Simulation summary

WMo2TiSe8 (P3m1, no. 156)
functional: HSE06+D3(BJ)
calculated band gap: 0.0 eV

Ti4CN (Cmmm, no. 65), on the lattice of Hf4CN
functional: HSE06
calculated band gap: 0.0 eV

Al7PSb6 (I-4m2, no. 119)
functional: HSE06
calculated band gap: 1.4 eV

In4PAsBiSb (Pm, no. 6)
functional: r²SCAN0
remark: doubtful
calculated band gap: 0.4 eV

CO2-III (Cmce, no. 64), at 2 GPa
functional: r²SCAN+D3(BJ)
calculated band gap: 7.4 eV

CH4N2Te (P21/c)
functional: HSE06+D3
calculated band gap: 4.1 eV

WMo2S2Se4 (Cm, no. 8)
functional: MS-B86bl
calculated band gap: 1.2 eV

FeGaI6 (Cm, no. 8), at 1 GPa
functional: r²SCAN+D3(BJ)
calculated band gap: 0.9 eV

CsPuCO5 (P6_3/mmc, no. 194)
functional: HISS
calculated band gap: 6.0 eV

AsAlNSb (P3m1)
functional: HSE06
calculated band gap: 0.2 eV

PbCdTe2 (R3m, no. 160)
functional: rVV10
calculated band gap: 0.7 eV

SiGe3 (P3m1, no. 156), +1.5% biaxial strain in the (0001) plane
functional: r2SCAN
calculated band gap: 0.2 eV

AsTe (Fm-3m)
functional: PBEsol
calculated band gap: 0.0 eV

Nb3CoNi2Si3 (P3m1), on the lattice of Hf3CoNi2Si3
functional: BLYP
calculated band gap: 0.0 eV

AlIn3S4 (C2/m, no. 12), Cm order with 50% unlike pairs
functional: HSE06
calculated band gap: 2.2 eV

Cs2FeSe2O6 (R-3m, no. 166)
functional: B3LYP
calculated band gap: 3.8 eV

Ge2SnTe4 (C2/m, no. 12), -2.4% biaxial strain in the (001) plane
functional: MS-B86bl
calculated band gap: 0.0 eV

MgCdZnHgS4 (I-4, no. 82)
functional: LDA
calculated band gap: 1.3 eV

CoAl2SO8 (Cmmm, no. 65), -1.6% biaxial strain in the (001) plane
functional: HSE06
calculated band gap: 1.8 eV

ZrV2SnSe8 (P-3m1, no. 164), no spin
functional: r²SCAN+D3(BJ)
calculated band gap: 0.0 eV

ZrSe3 (P2_1/m, no. 11)
functional: HSE03
calculated band gap: 0.9 eV
measured: optical gap = 1.25 eV (ZrSe3 type)

BaSr2CaS4 (Cmmm, no. 65), -3% biaxial strain in the (001) plane
functional: r2SCAN
calculated band gap: 2.5 eV

Ti6MnCo (I4/mmm, no. 139), at 4.5 GPa
functional: PBEsol
calculated band gap: 0.0 eV

As2S3O2 (C2/c, no. 15)
functional: rev-vdW-DF2
calculated band gap: 0.0 eV

Mg3HgSe4 (Pmm2, no. 25)
functional: HSE06
calculated band gap: 2.3 eV

Mg4Pt2PdIn (R-3m, no. 166)
functional: SOGGA11
calculated band gap: 0.0 eV

CaCl2-type SnO2 (Pnnm, no. 58)
functional: HSE06
calculated band gap: 2.9 eV
measured: SnO2 (rutile, P42/mnm): band gap = 3.7 eV

orthorhombic YAlO3, +1% biaxial strain in the (001) plane
functional: PBEsol
calculated band gap: 5.7 eV

HfGeO4 (I41/a), +4.5% shear strain between [110] and [001]
functional: HSE06
calculated band gap: 6.2 eV

TaNO (C2/m, no. 12), -0.8% biaxial strain in the (100) plane
functional: HSE06
calculated band gap: 3.5 eV
measured: unstrained TaNO (C2/m): band gap = 2.03 eV (powder, optical)

Bi2VAlO6 (P4/mmm)
functional: WC
calculated band gap: 0.0 eV

Bi2Sb2STe5 (P2/m)
functional: HSE06+D3
calculated band gap: 0.5 eV